Simulation summary

MoIrGe2 in P21, #4 by DFT (LDA) => density of states within about 0.2 eV of the Fermi level 0.652 states/eV per atom
cubic Mg2Sn by DFT-PBEsol => density of states within about 0.2 eV of the Fermi level 0.080 states/eV per atom, shear modulus (Hill average) 28.85 GPa, Young's modulus (Hill average) 71.03 GPa, elastic constant C11 76.80 GPa, elastic constant C12 27.62 GPa, elastic constant C44 32.10 GPa [experiment: shear modulus 34.2 GPa (single crystal, isotropic average of measured single-crystal elastic constants), C11 82.4 GPa (sound velocities), C12 20.8 GPa (sound velocities), C44 36.6 GPa (300 K)]
ordered Na0.5Li0.5ScTe2 in P4/mmm, #123 by AM05 (remark: doubtful) => density of states within about 0.2 eV of the Fermi level 0.181 states/eV per atom
Ti3IrSi4 in Pm, #6 by DFT-r2SCAN => density of states within about 0.2 eV of the Fermi level 0.491 states/eV per atom
AgCrSeTe in R3m, +1.5% biaxial strain in the (0001) plane by DFT-PBEsol => density of states within about 0.2 eV of the Fermi level 0.454 states/eV per atom, mean Fermi velocity 3.529 10⁵ m/s, spin polarisation near the Fermi level 98.74 %, largest spin moment on one atom 2.913 μB, energy relative to the unstrained cell 2.508 meV/atom, mean in-plane stress, positive in tension 1.067 GPa
CoNiSn2 in P4/mmm by DFT-PBE => density of states within about 0.2 eV of the Fermi level 0.741 states/eV per atom, mean Fermi velocity 3.507 10⁵ m/s, spin polarisation near the Fermi level -40.67 %, largest spin moment on one atom 0.520 μB, Drude plasma energy (mean over directions) 4.761 eV, Drude plasma energy (in the basal plane) 4.814 eV
α-Co in P63/mmc, #194 by DFT-PBE => density of states within about 0.2 eV of the Fermi level 0.894 states/eV per atom, spin polarisation near the Fermi level -66.06 %, largest spin moment on one atom 1.700 μB [experiment: ordered moment 1.71 μB (powder, for Co)]
PbSrHfNbO6 in F-43m, #216, -1.5% equibiaxial strain in (001), other strain components zero by PW91 => density of states within about 0.2 eV of the Fermi level 0.315 states/eV per atom
Cd4SSe3 in Pmmm by DFT-PBEsol (remark: doubtful) => density of states within about 0.2 eV of the Fermi level 0.158 states/eV per atom
SrAg4PSb in R3m, -3% biaxial strain in the (0001) plane, other dimensions held by DFT-PBE => density of states within about 0.2 eV of the Fermi level 0.180 states/eV per atom
PbSrRu2O6 in Fm-3m, #225 by DFT-PBEsol (remark: doubtful: the k-mesh, or the interpolation on it, may be too coarse) => density of states within about 0.2 eV of the Fermi level 0.509 states/eV per atom, largest spin moment on one atom 1.131 μB
Mg2PdZn in P4/mmm, #123, -3% [110] uniaxial strain by DFT-PBEsol => density of states within about 0.2 eV of the Fermi level 0.329 states/eV per atom, uniaxial stress, positive in tension -2.137 GPa
EuIn2Al2 in Imm2 by DFT-PBE (remark: doubtful) => density of states within about 0.2 eV of the Fermi level 0.414 states/eV per atom, spin polarisation near the Fermi level 33.69 %
NbWMo in P3m1, #156, 6 GPa by DFT-PBEsol => density of states within about 0.2 eV of the Fermi level 0.479 states/eV per atom, mean Fermi velocity 8.170 10⁵ m/s
W2IrPt in Pmm2 by MS2 => density of states within about 0.2 eV of the Fermi level 0.474 states/eV per atom, mean Fermi velocity 5.309 10⁵ m/s
CuZr in Cm, #8 by DFT-r2SCAN => density of states within about 0.2 eV of the Fermi level 0.937 states/eV per atom